Computed values

Crystal, Symmetry, Case, measured, Functional, Remark, Result
MgZnHgO3, P2/m, -, -, GAM, doubtful, direction-averaged hole mass m_h (harmonic mean) 1.401 mₑ
TaNbP2, Pmm2, +1.5% biaxial strain in the (010) plane, -, DFT-LDA, -, density of states N(E) averaged over approximately E_F ± 0.2 eV 0.117 states/eV per atom; strain energy per atom 6.929 meV/atom; avg. in-plane stress (+ = tension) 4.911 GPa
Ti3NbAl4, C2, -, -, r2SCAN meta-GGA, "doubtful: the average over energy may be far from the value at the Fermi level itself, and can even change the other way", density of states N(E) averaged over approximately E_F ± 0.2 eV 0.724 states/eV per atom
Ta3Ru, P4/mmm, -, -, GGA-PBEsol, -, density of states N(E) averaged over approximately E_F ± 0.2 eV 0.440 states/eV per atom; ⟨v_F⟩ 5.533 10⁵ m/s
W2OF8, C2/m, +1.2% biaxial strain in the (001) plane, -, r²SCAN+rVV10, -, V/N 15 Å^3/atom
AlSbO3, R3m, -, -, HSE06 hybrid DFT, -, computed smallest direct gap 4.311 eV
Y2Br4ICl, Cm, -, -, rVV10, -, E_f -2.2 eV/atom
ZnHfN2, I-42d, -, -, GGA-PBEsol, -, static dielectric constant ε_0 12
BaPdSiGe2, I4mm, +2% biaxial strain in the (100) plane, -, r²SCAN+SOC, -, density of states N(E) averaged over approximately E_F ± 0.2 eV 0.375 states/eV per atom; strain energy per atom 6.052 meV/atom; avg. in-plane stress (+ = tension) 2.202 GPa
Cs2SeF2Cl4, I4/mmm, -, -, HSE06 hybrid DFT, -, computed bandgap 3.6 eV
Hf2TiSiC4, P3m1, -, -, vdW-DF-cx, -, computed bandgap 0.8 eV
Pb4CdSe5, R-3m, -, -, optB88-vdW, -, computed smallest direct gap 0.389 eV
CsO (cesium peroxide), Cmce, -, "CsO (Immm): density 4.74 g/cm³ (powder, X-ray density)", r2SCAN meta-GGA, -, cell parameter a 7.553 Å; lattice constant b 7.705 Å; length of lattice vector c 7.218 Å; ρ_calc 4.708 g/cm³; mean nearest-neighbour (NN) spacing 2.229 Å; average bond length from Cs to its 6 closest atoms 3.017 Å
Zr4Cr, R-3m, -, -, GGA-PBEsol, -, C33 195.8 GPa; C44 34.84 GPa; Poisson's ratio (Hill) 0.352; polycrystalline longitudinal sound velocity 4.758 km/s; isotropic aggregate V_S 2.276 km/s; θ_D from the mean sound velocity 281.9 K
LaInF6, Fm-3m, -, -, GGA-PBEsol, -, static dielectric constant ε_0 6
Mo5RuAgAl, Pmm2, -, -, GGA-PBEsol, -, K_0 245 GPa
SrAg2PbS4, I-42m, -1.5% uniaxial strain along [100], -, PET-MAD-S 1.6 (machine-learned potential), -, V/N 24 Å^3/atom
ordered In0.2Ga0.8As, I-4m2, cell parameters taken from InGa4P5, -, GGA-PBEsol, doubtful, static dielectric constant ε_0 14
CdPtH6, R-3, -, -, HSE06 hybrid DFT, -, V/N 9 Å^3/atom
W2Nb2GeSi7, P4mm, -, -, r2SCAN meta-GGA, -, V/N 14 Å^3/atom
CaMgS2, P4/mmm, -, -, DFT-LDA, -, minimum optical phonon frequency ω_min at the Γ point (imaginary modes negative) 114.4 cm-1
Sc4Au3Al, R-3m, under 3 GPa pressure, -, HSE06 hybrid DFT, without LO-TO splitting, top zone-centre optical mode 298 cm-1
SrPbTeO6, P312, shear strain of +4.5% between the [0001] and [11-20] directions, -, HSE06 hybrid DFT, -, computed smallest direct gap 3.438 eV
tetradymite Bi2Te2S, -, uniaxially strained by -2% along [11-20], unstrained Bi2Te2S (R-3m): volume 32.48 Å³/atom (diffraction), DFT-LDA, -, V/N 30 Å^3/atom
AgInSiSe4, I-4, -, -, GGA-PBEsol, -, E_f -0.4 eV/atom
RuCuAl2, Fm-3m, -, -, HSE06 hybrid DFT, -, E_f -0.5 eV/atom
Sn5Ge4Si, Imm2, at 2 GPa, -, GGA-PBEsol, -, computed bandgap 0.0 eV
rhombohedral perovskite LAO, -, "ε_biax = +2.4% in the (10-10) plane, all other strains zero", "unstrained LaAlO3 (perovskite, R-3c): band gap 5.6 eV", HSE06 hybrid DFT, -, computed bandgap 5.2 eV
AgCu5, P4/mmm, uniaxially strained by -1.5% along [110], -, PET-OMAD-S (machine-learned potential), -, strain energy per atom 0.733 meV/atom; tension-positive uniaxial stress -1.240 GPa
Zn2SnTe4, I-4, -, -, N12, -, direction-averaged hole mass m_h (harmonic mean) 0.168 mₑ
In2GaN2As, P3m1, +3% shear strain between [1-100] and [11-20], -, HSE06 hybrid DFT, -, computed bandgap 0.0 eV
Ca2CdS3, Immm, -, -, HISS, -, computed smallest direct gap 1.889 eV